With G₀W₀@r²SCAN, we obtain for hexagonal Rb2BeSiO4 [P6_3mc] a minimum direct gap from r²SCAN-based G₀W₀ of 6.68 eV and a minimum direct gap minus fundamental gap from G0W0 on top of r2SCAN of 0.00 eV.
With r²SCAN+rVV10, we obtain for monoclinic KBa15Fe8S32 (potassium barium iron sulfide) [Cm] a calculated energy band gap of 0.00 eV.
With DFT (r2SCAN), we obtain for ZrN [R-3m] a magnetization M of 0.00 μB per atom.
Calculations on the (001) surface of Pd3Cu2Au4Sn [Pmmm] with r²SCAN+rVV10 yield a surface formation energy of 1.45 J/m^2.
With DFT (r2SCAN), we obtain for NaAlSe2 [Pna21] a volume per atom of 26.5 Å^3/atom. Experimentally, NaAlSe2 (C2/c) has a volume of 24.88 Å³/atom (diffraction).
With DFT (r2SCAN), we obtain for tetragonal Ta5Sb4 (tantalum antimonide) [I4/m] a G-modulus of 59 GPa and an E-modulus of 149 GPa.
Calculations on monoclinic Li2LuSiN3 [C2/m] with DFT (r2SCAN) yield a magnetization M of 0.00 μB per atom.
Calculations on the (110) surface of zinc-blende AlP [F-43m] with r²SCAN+rVV10 yield an ionisation energy I at the semilocal level of 5.96 eV and an electron affinity Eea calculated with a semilocal XC functional of 4.09 eV.